With PBEsol, we obtain for orthorhombic zirconium germanate (ZrGeO4) (Cmmm) a highest zone-centre vibration of the computed cell of 781.0 cm⁻¹ and a hole mass (harmonic mean over directions) of 1.699 m_e.

Calculations on orthorhombic Pd3CuAgSb (Pmma) (2/2 superlattice) with PBEsol yield a density of states within about 0.4 eV of the Fermi level of 0.404 states/eV per atom, a shear modulus (Hill average) of 45.66 GPa, a Young's modulus (Hill average) of 124.9 GPa, a Poisson's ratio (Hill average) of 0.368, a longitudinal speed of sound in a polycrystal of 4.456 km/s and a transverse speed of sound in a polycrystal of 2.036 km/s.

Calculations on Cr2NiB2 (Immm) with MACE-MPA-0 (machine-learned potential) yield a shear modulus (Hill average) of 169.3 GPa, a Young's modulus (Hill average) of 421.4 GPa, a highest zone-centre vibration of the computed cell of 819.9 cm⁻¹, a Poisson's ratio (Hill average) of 0.245, a longitudinal speed of sound in a polycrystal of 8.454 km/s and a transverse speed of sound in a polycrystal of 4.913 km/s.

Calculations on tetragonal LaAg2AlPb (I4mm) (1/1 superlattice) with PET-OMat-S (machine-learned potential) yield a bulk modulus of 63 GPa.

With r2SCAN, we obtain for orthorhombic GeBi2S2Te2 (Imm2) a volume of 30.6 Å³/atom.

With r2SCAN, we obtain for Pd2CuNiIn4Bi2 (P3m1) (2 + 2 superlattice) a formation energy of -0.14 eV/atom.

Calculations on tetragonal CrRh3Zn2 (P4/mmm) with PBEsol yield a lattice constant a of 2.964 Å, a lattice constant c of 8.957 Å, a density of 10.37 g/cm³, a mean distance to the nearest neighbour of 2.556 Å and a mean distance from Rh to its 8 nearest neighbours of 2.574 Å.

Calculations on monoclinic CoPdPt6Ge4 (Pm) with HSE06 yield a theoretical band gap of 0.00 eV.

With r2SCAN, we obtain for VMoGe4 (Cmme) (2 + 2 superlattice) a formation energy of -0.09 eV/atom.

Calculations on tetragonal BaMgCoGa2 (P4/mmm) with r2SCAN yield a formation energy of -0.25 eV/atom.

With HSE06@PBE, we obtain for trigonal Zn2SeS (P3m1) (4/4 superlattice) a theoretical band gap of 2.40 eV.

Calculations on anatase-type ZrO2 (I41/amd) with PBEsol yield a bulk modulus of 184 GPa. Measurements on ZrO2 (P21/c) find a bulk modulus of 187 GPa (single crystal, average of single-crystal elastic constants from Brillouin scattering).

With r2SCAN, we obtain for Pd2AuSn (Fm-3m) a formation energy of -0.36 eV/atom.

Calculations on tetragonal Sc4Au2TlCd (P4/mmm) (2/2 superlattice) with SevenNet-l3i5 (machine-learned potential) yield a volume of 21.7 Å³/atom.

Calculations on a sheet of zinc metastannate (ZnSnO3) (180°-twisted bilayer with O directly above non-interfacial O) with r²SCAN+D3(BJ) (remark: doubtful) yield a work function of 5.48 eV.

With r2SCAN, we obtain for monoclinic Hg2SnGeAs2P2 (C2) (1/1 superlattice) a formation energy of 0.00 eV/atom.

With HSEsol, we obtain for LaPtGe2 (Cmcm) a theoretical band gap of 0.00 eV.

Calculations on tetragonal Fe2Pt3Co (P4/mmm) with HSE06 yield a density of states within about 0.4 eV of the Fermi level of 0.431 states/eV per atom, a spin polarisation near the Fermi level of -49.49 % and a largest spin moment on one atom of 3.490 μB.

Calculations on hexagonal Gd2O3 (P-3m1) with HSE06 yield a net magnetic moment of 2.80 μB/atom.

Calculations on trigonal Cs2MoI3Br3 (P3m1) (1/1 superlattice) with r2SCAN yield a density of states within about 0.4 eV of the Fermi level of 0.456 states/eV per atom, a spin polarisation near the Fermi level of 82.91 % and a largest spin moment on one atom of 1.882 μB.

Calculations on Ti3Sb (Cmcm) with LDA yield a density of states within about 0.4 eV of the Fermi level of 1.159 states/eV per atom.

With rSCAN, we obtain for orthorhombic HfZrGa2Sn4 (Cmmm) (1/1 superlattice) a theoretical band gap of 0.00 eV.

With r2SCAN, we obtain for rhombohedral CdSc2O (R-3m) a density of 5.458 g/cm³, a mean distance to the nearest neighbour of 2.441 Å, a lattice constant a of 3.237 Å, a lattice constant c of 21.96 Å and a mean distance from Cd to its 12 nearest neighbours of 3.158 Å.

With r2SCAN, we obtain for monoclinic CoNiCuSn (Pm) (2/2 superlattice) a net magnetic moment of 0.34 μB/atom.

With TPSS, we obtain for orthorhombic ZrPdPtSiGe (C222) (1/1 superlattice) a density of states within about 0.4 eV of the Fermi level of 0.552 states/eV per atom.

With WC, we obtain for monoclinic CoVSe3 (P2_1/m) a density of states within about 0.4 eV of the Fermi level of 0.662 states/eV per atom.

Calculations on tetragonal MnFeNi4Ga2 (P4/mmm) with mBEEF yield a net magnetic moment of 1.09 μB/atom.

With LAK, we obtain for orthorhombic W2CoIr (Pmma) (1/1 superlattice) a density of states within about 0.4 eV of the Fermi level of 0.745 states/eV per atom.

With MACE-MPA-0 (machine-learned potential), we obtain for KRbTiCl5 (Pmmm) (1 + 1 superlattice) a shear modulus (Hill average) of 5.12 GPa, a Young's modulus (Hill average) of 13.83 GPa, a highest zone-centre vibration of the computed cell of 307.9 cm⁻¹, a Poisson's ratio (Hill average) of 0.351, a longitudinal speed of sound in a polycrystal of 3.091 km/s and a transverse speed of sound in a polycrystal of 1.480 km/s.

With r²SCAN+D3(BJ), we obtain for rhombohedral niobium disulphide (NbS2) (R3m) a formation energy of -1.28 eV/atom. In experiments on NbS2 (phase not stated), the formation enthalpy is -356 kJ/mol (298.15 K).

With MACE-MPA-0 (machine-learned potential), we obtain for cubic Sc2IrCo (Fm-3m) a volume of 16.2 Å³/atom.

Calculations on a sheet of Mn2SSe2 (180°-twisted bilayer, Se-on-Se stacking) with r2SCAN yield a density of states within about 0.2 eV of the Fermi level of 0.268 states/eV per atom, a spin polarisation near the Fermi level of 99.98 % and a largest spin moment on one atom of 4.017 μB.